How well do first-principles methods describe KC3H3O4N2·H2O (Pnnm)?

Volume
- expt.: 10.72 Å³/atom (296 K, diffraction)
- calculated, r2SCAN: 10.48 Å³/atom
- calculated, r2SCAN+rVV10: 9.93 Å³/atom